Computed values

According to HSE06, Ti3Cu4Sn2 [P-62m] has a calculated band gap of 0.00 eV.
According to PET-OMat-S (machine-learned potential), Ca4NBiTe [Cmcm] has a V/N of 27.0 Å^3/atom.
At the HSE06+D3(BJ) level, CB4Cl6O [R3m] shows a formation enthalpy of -0.77 eV atom⁻¹.
At the vdW-DF level, CuC4N2H4Cl2 [C2/m] shows a calculated band gap of 0.42 eV.
At the OFR2 level, CoAlGe [P4/nmm] (+2% biaxial strain in the (110) plane, other dimensions held) shows a magnetic moment per atom of 0.17 μ_B/atom.
At the AM05 level, GaSb [R-3m] shows a V/N of 29.0 Å^3/atom.
At the HISS level, Ta2W2Ir [I4/mmm] shows a calculated band gap of 0.00 eV.
According to PET-MAD-S 1.6 (machine-learned potential), zinc-blende InSb (+1.2% uniaxial strain along [110]) has a strain energy per atom of 0.753 meV/atom and a stress along the uniaxial loading direction (positive for tension) of 0.646 GPa.
At the vdW-DF-C09 level, KMg4Sb3 [R-3m] shows a formation enthalpy of -0.48 eV atom⁻¹.
According to MGGAC, Na3SbTe3 [R3m] has a calculated band gap of 1.22 eV.
At the rev-vdW-DF2 level, Ta3Ru [Fm-3m] shows a V/N of 16.6 Å^3/atom.
At the HSE06 level, NaAgZnSnS4 [I-4] shows a calculated band gap of 2.04 eV.
At the PBEsol level, PbAl4Sb4S [R3m] (on the lattice of CdAl4Sb4S) (remark: without LO-TO splitting) shows a highest Γ-point phonon frequency of 449 cm-1.
According to HSE06, Mg6Ir2Au [P-3m1] has a V/N of 16.9 Å^3/atom.
At the HLE16 level, ordered Cs0.75Rb1.25S [Pm] (remark: doubtful) shows a harmonic mean of the directional hole effective masses of 3.474 m_e.
At the HSE06 level, ordered Ga2Te0.5Se2.5 [P1] shows a V/N of 26.4 Å^3/atom.
According to HSE06, ordered In0.6Al0.4P [I-4m2] (+2% biaxial strain in the (001) plane, other dimensions held) has a calculated direct band gap of 1.944 eV. In experiments on In0.6Al0.4P (alloy, P63mc), the band gap is 2.23 eV (nanostructure, 300 K, photoluminescence).
According to TASK, YInOSe2 [P4/nmm] has a calculated direct band gap of 1.703 eV.
At the PBEsol level, Sc3PS2 [Immm] shows a formation enthalpy of -1.92 eV atom⁻¹.
At the r²SCAN+rVV10 level, Ru2AlSi [Fm-3m] (+1% uniaxial strain along [110]) shows a DOS near EF (about ±0.2 eV) of 0.393 states/eV per atom and an average Fermi velocity of 6.612 10⁵ m/s.
According to LDA, SrCaAuP [F-43m] has a formation enthalpy of -0.94 eV atom⁻¹.
At the r2SCAN level, Ti3RePt2 [P4/mmm] shows a formation enthalpy of -0.82 eV atom⁻¹.
At the PBEsol level, Ti2Sn [P63/mmc] (at 12 GPa) (remark: doubtful: the average over energy may be far from the value at the Fermi level itself, and can even change the other way) shows a DOS near EF (about ±0.2 eV) of 0.514 states/eV per atom.
According to PBEsol, In2Ga4NP4As [P1] (-0.5% biaxial strain in the (100) plane) has a strain energy per atom of 0.474 meV/atom and a mean in-plane stress (negative in compression) of -0.750 GPa.